Computed values

* Al6Si5 (space group R-3c), -2.4% biaxial strain in the (0001) plane, other dimensions held: MACE-MPA-0 (machine-learned potential) (remark: without LO-TO splitting) maximum zone-center phonon frequency (no LO-TO splitting) 417 cm-1
* Au-Ag-In compound AuAgIn$_4$ (space group P4/mmm): HSE density of states within about 0.4 eV of the Fermi energy 0.299 states/eV per atom
* ordered K$_{0.5}$Li$_{0.5}$GaS$_2$ (space group I-4): PET-OMAD-S (machine-learned potential) minimum optical phonon frequency ω$_{min}$ at the Γ point (imaginary modes negative) 78.34 cm-1
* niobium tungsten oxide (Nb$_3$WO$_8$) (space group Pm-3m), +0.8% uniaxial strain parallel to [111]: HSE (remark: without LO-TO splitting) maximum zone-center phonon frequency (no LO-TO splitting) 636 cm-1
* Zn-Co-Al compound ZnCo$_3$Al$_2$ (space group P4/mmm): GGA-PBEsol product of resistivity and electron mean free path in the ab plane 13.34 10⁻¹⁶ Ω m², out-of-plane (c-axis) ρλ product 22.05 10⁻¹⁶ Ω m², Poisson's ratio (Hill) 0.247, longitudinal sound velocity v$_l$ (polycrystalline) 6.913 km s⁻¹, speed of sound (shear waves, polycrystal) 4.008 km s⁻¹, θ$_D$ from the mean sound velocity 591.1 K
* CoPtSi4 (space group P4/mmm), at 9 GPa: BEEF-vdW volume 14 Å³/atom
* B$_4$P$_2$AsSb (space group P3m1): CAM-B3LYP calculated E$_g$ 3.8 eV
* zirconium vanadium gallium nitride (Zr$_2$VGaN) (space group Cmc2$_1$): PBEsol+DMFT largest persistent d-electron local moment in the paramagnet 0.467 μB, highest instantaneous on-site magnetic moment of the d electrons 1.952 μB, ratio of the quasiparticle effective mass to the band mass 1.371
* zinc-blende MnTe: HSE (remark: not the ground state) density 4.584 g/cm³, mean nearest-neighbor separation 2.780 Å, lattice parameter a 6.419 Å, average Mn-site bond length (4 nearest neighbors) 2.780 Å [measured: a = 6.338 Å (α, zinc blende, 298 K); MnTe (hexagonal, P63/mmc): density = 6 g/cm³ (298 K)]
* Cu$_2$AgAsSe$_4$ (space group Pmn2$_1$): GGA-PBEsol volume 22 Å³/atom
* tetragonal SiS$_2$: r²SCAN volume 22 Å³/atom [measured: volume = 21.34 Å³/atom (diffraction)]
* Sc2S3 (space group Fddd): r²SCAN lattice parameter a 7.414 Å, unit-cell parameter b 10.42 Å, unit-cell edge length c 22.11 Å, density 2.895 g/cm³, mean nearest-neighbor separation 2.561 Å [measured: density = 2.91 g/cm³ (orthorhombic, 298 K)]